Calculated properties

C10H9ClN2O4 [#4] was studied in r2SCAN+rVV10 shifted to the HSE06 gap, where its refractive index at 589 nm (along b) equals 1.60, its refractive index at 589 nm (at 28° from c) equals 1.86 and its refractive index at 589 nm (at 44° from a) equals 1.97. Within r2SCAN, SrMo2O4(PO4)2 [#14] is found to have an electrons per atom (filled shells, Mo 4d) of 3.4, a band centre from the valence band top (filled shells, Mo 4d) of -4.13 eV, an electrons per atom (filled shells, P 3p) of 1.0, a band centre from the valence band top (filled shells, P 3p) of -5.08 eV, an electrons per atom (filled shells, O 2p) of 4.9 and a band centre from the valence band top (filled shells, O 2p) of -2.59 eV. Sc4RhZn [#216] was studied in r2SCAN, where its mean Bader charge (Sc) equals 1.18 e, its mean Bader charge (Rh) equals -2.69 e and its mean Bader charge (Zn) equals -1.69 e. Within r2SCAN+rVV10, C2H5AgN2O5 [#14] is found to have a density of 3.00 g/cm³. C12H8Cu2N4S3 [#13] was studied in r2SCAN+rVV10, where its bulk over shear modulus equals 2.51, its longitudinal sound speed equals 3.44 km/s, its transverse sound speed equals 1.75 km/s, its mean sound speed equals 1.97 km/s, its Debye temperature equals 254 K and its minimum lattice thermal conductivity equals 0.73 W/(m K). Within HSE06, Ca2RhO4 [#142] is found to have a theoretical band gap of 1.2 eV. Within r2SCAN+rVV10, SrLa5Bi6 [#12] is found to have a mean Bader basin volume (Sr) of 21.1 Å³, a mean Bader basin volume (La) of 25.4 Å³ and a mean Bader basin volume (Bi) of 48.9 Å³. Cs3Cu5O4 [#14] was studied in r2SCAN, where its volume equals 23 Å³ per atom. Measurements on it find a volume of 23.04 Å³/atom (diffraction). Within r2SCAN+rVV10, CsNa2BSe3 [Pmmn] is found to have a theoretical band gap of 2.3 eV. Rb3Sc(BO3)2 [#164] was studied in r2SCAN, where its field gradient Vzz (Sc) equals 1.73 ×10²¹ V/m², its field gradient's asymmetry (Sc) equals 0.00, its quadrupole coupling size (Sc) equals 9.20 MHz, its highest NQR line (Sc) equals 1.97 MHz, its field gradient Vzz (B) equals 2.65 ×10²¹ V/m² and its field gradient's asymmetry (B) equals 0.00. AgAlP2Se6 [#5] was studied in GW (G0W0@r2SCAN), where its theoretical least direct gap equals 2.45 eV, its quasiparticle weight at valence top equals 0.77, its quasiparticle weight at conduction bottom equals 0.79, its theoretical band gap with spin-orbit coupling equals 2.17 eV and its theoretical least direct gap with spin-orbit coupling equals 2.42 eV. Experimentally, AgAlP2Se6 (monoclinic) has a band gap of 2.42 eV. Within r2SCAN, MnFePd6 [#123] is found to have a magnetisation of 0.93 T and a spin polarisation at Fermi level of -45 %. Within r2SCAN+SOC, C8H20Br4N2Pb [P21/c] is found to have a valence spin splitting of 0.00 meV, a valence spin splitting coefficient α of 0.00 eV Å, a conduction spin splitting of 0.00 meV and a conduction spin splitting coefficient α of 0.00 eV Å. C8H4O4Zn [#14] was studied in r2SCAN+rVV10, where its nearest neighbours (H–C) equals 1.08 Å, its nearest neighbours (C–O) equals 1.25 Å, its nearest neighbours (C–C) equals 1.38 Å and its nearest neighbours (Zn–O) equals 1.93 Å. Rh6Ga5 [Immm] was studied in r2SCAN, where its elastic constant (C44) equals 91.8 GPa, its elastic constant (C55) equals 82.0 GPa and its elastic constant (C66) equals 88.9 GPa. Y2MgHf [#123] was studied in r2SCAN, where its absorption of a small sphere in water (400 to 700 nm) equals 20 μm²/μm³ and its absorption of a small sphere in water (700 to 1350 nm) equals 5.8 μm²/μm³. Y3TiPd12 [#123] was studied in r2SCAN, where its reflectance (450 nm) equals 56 %, its reflectance (550 nm) equals 50 %, its reflectance (633 nm) equals 52 % and its reflectance (650 nm) equals 53 %. Within r2SCAN, Sr2Pd3GaSn4 [#115] is found to have a density of 7.33 g/cm³. NiIrPt [#99] was studied in r2SCAN, where its energy of formation equals 0.0 eV per atom. MgZrAu2 [#225] was studied in r2SCAN, where its permittivity at 633 nm (ε1) equals -1.9 and its permittivity at 633 nm (ε2) equals 12. Within r2SCAN, La8Ni2Ir [#12] is found to have a nearest neighbours (La–Ir) of 2.78 Å and a nearest neighbours (La–Ni) of 2.86 Å. BaMg2CoGa [#123] was studied in r2SCAN (remark: metallic, and in good metals electrons carry most of the heat), where its bulk over shear modulus equals 1.42, its longitudinal sound speed equals 4.44 km/s, its transverse sound speed equals 2.67 km/s, its mean sound speed equals 2.96 km/s, its Debye temperature equals 306 K and its minimum lattice thermal conductivity equals 0.66 W/(m K). Within r2SCAN, Fe2NbAl [#123] is found to have a states at the Fermi level of 0.37 per eV per atom. Within r2SCAN, Sc4GaAsSe2 [#10] is found to have a plasma frequency of 2.53 eV, a rms Fermi velocity of 4.61 ×10⁵ m/s, a resistivity times mean free path of 37.2 ×10⁻¹⁶ Ω m², a lowest plasma frequency of 2.36 eV, a highest plasma frequency of 2.73 eV and a resistivity times mean free path along best axis of 33.5 ×10⁻¹⁶ Ω m².